Within DFT (PBE), Mn2STe (R3m) is found to have a N(E) within ~0.2 eV of EF of 0.533 states/eV per atom, an average Fermi velocity of 1.783 10⁵ m/s, a near-EF spin polarization of -48.77 % and a largest local magnetic moment (spin contribution) of 4.346 μB.
intermetallic RuCoAl₂ (P2₁) was studied in DFT (PBE), where its N(E) within ~0.2 eV of EF equals 0.756 states/eV per atom.
A (001) film of ScAg2 (about 14 Å thick) was studied in PW91, where its N(E) within ~0.2 eV of EF equals 0.731 states/eV per atom.
Within DFT (PBE), Fe (Fm3̄m) (remark: doubtful) is found to have a N(E) within ~0.2 eV of EF of 1.634 states/eV per atom and an average Fermi velocity of 3.701 10⁵ m/s.
Within DFT (PBE), the (101̄0) surface plane of PdCoO₂ delafossite (d_slab = 5.8 Å) is found to have a N(E) within ~0.2 eV of EF of 0.747 states/eV per atom.
The (112̄0) surface plane of NaMoSO (R3m) (d_slab = 7.6 Å) was studied in DFT (PBE), where its N(E) within ~0.2 eV of EF equals 0.359 states/eV per atom.
Within AM05, the (101) surface of SrCo2As2 (I4/mmm) (7.5 Å film) is found to have a N(E) within ~0.2 eV of EF of 0.572 states/eV per atom and a largest local magnetic moment (spin contribution) of 0.000 μB.
Within PBE+D3, intermetallic AgAl (R3̄m) is found to have a N(E) within ~0.2 eV of EF of 0.290 states/eV per atom.
Within vdW-DF-cx, the (110) surface plane of ordered NiGe₀.₅Si₀.₅ (Pmm2) (d_slab = 9.1 Å) is found to have a N(E) within ~0.2 eV of EF of 0.283 states/eV per atom.
The (110) surface of L10 NiPt (P4/mmm) (5.7 Å film) was studied in vdW-DF-C09, where its N(E) within ~0.2 eV of EF equals 1.762 states/eV per atom, its near-EF spin polarization equals -38.35 % and its largest local magnetic moment (spin contribution) equals 0.805 μB.
Within DFT (PBEsol), PtNiGeSi (P21/m) is found to have a N(E) within ~0.2 eV of EF of 0.365 states/eV per atom.
The (010) surface plane of tantalum tungsten silicide TaWSi₄ (Cmmm) (d_slab = 15.9 Å) was studied in DFT (PBEsol), where its N(E) within ~0.2 eV of EF equals 0.350 states/eV per atom.
The (010) surface of CoCuGeSi (Pmn21) (5.6 Å film) was studied in WC, where its N(E) within ~0.2 eV of EF equals 0.706 states/eV per atom.
The (100) surface plane of barium magnesium silicide BaMgSi (P4/nmm) (d_slab = 6.9 Å) was studied in DFT (PBEsol), where its N(E) within ~0.2 eV of EF equals 0.527 states/eV per atom.
The (100) surface plane of manganese gallium germanide MnGaGe (P4/nmm) (d_slab = 9.9 Å) was studied in DFT-LDA, where its N(E) within ~0.2 eV of EF equals 0.530 states/eV per atom, its near-EF spin polarization equals -18.65 % and its largest local magnetic moment (spin contribution) equals 2.510 μB.
The (110) surface of W (Im-3m) (11.2 Å film) was studied in WC, where its N(E) within ~0.2 eV of EF equals 0.708 states/eV per atom.
Within BLYP, diamond-cubic Ge (Fd-3m) (remark: doubtful) is found to have a N(E) within ~0.2 eV of EF of 0.015 states/eV per atom.
Within DFT (PBEsol), the iron boride Fe₂B (I4/mcm) is found to have a N(E) within ~0.2 eV of EF of 0.832 states/eV per atom, a near-EF spin polarization of -10.08 % and a largest local magnetic moment (spin contribution) of 1.655 μB. As measured, it has an ordered moment of 1.9 μB (tetragonal CuAl2-type, for Fe).
Within DFT (PBE), intermetallic TiW₂ (C2/m) is found to have a N(E) within ~0.2 eV of EF of 0.911 states/eV per atom.
The (100) surface plane of cobalt copper silicide CoCuSi₂ (Pmn2₁) (d_slab = 5.1 Å) was studied in DFT (PBE), where its N(E) within ~0.2 eV of EF equals 0.468 states/eV per atom.
An isolated sheet of CdI2-type FeI₂ (number of layers: 3) was studied in r2SCAN meta-GGA, where its N(E) within ~0.2 eV of EF equals 0.979 states/eV per atom, its near-EF spin polarization equals -100 % and its largest local magnetic moment (spin contribution) equals 3.569 μB.
V2RuFe (P4/mmm) was studied in DFT (PBEsol), where its N(E) within ~0.2 eV of EF equals 1.241 states/eV per atom, its average Fermi velocity equals 2.228 10⁵ m/s, its near-EF spin polarization equals 43.31 % and its largest local magnetic moment (spin contribution) equals 1.337 μB.
Within DFT-LDA, the (100) surface plane of hafnium cobalt nickel silicide HfCoNiSi₂ (I4̄m2) (d_slab = 5.6 Å) is found to have a N(E) within ~0.2 eV of EF of 0.966 states/eV per atom and a largest local magnetic moment (spin contribution) of 0.002 μB.
A (001)-oriented slab of molybdenum iron boride MoFe₂B₄ (~12 Å thick, outermost Fe replaced by Os) was studied in DFT (PBE), where its N(E) within ~0.2 eV of EF equals 0.473 states/eV per atom, its near-EF spin polarization equals -34.83 % and its largest local magnetic moment (spin contribution) equals 0.612 μB.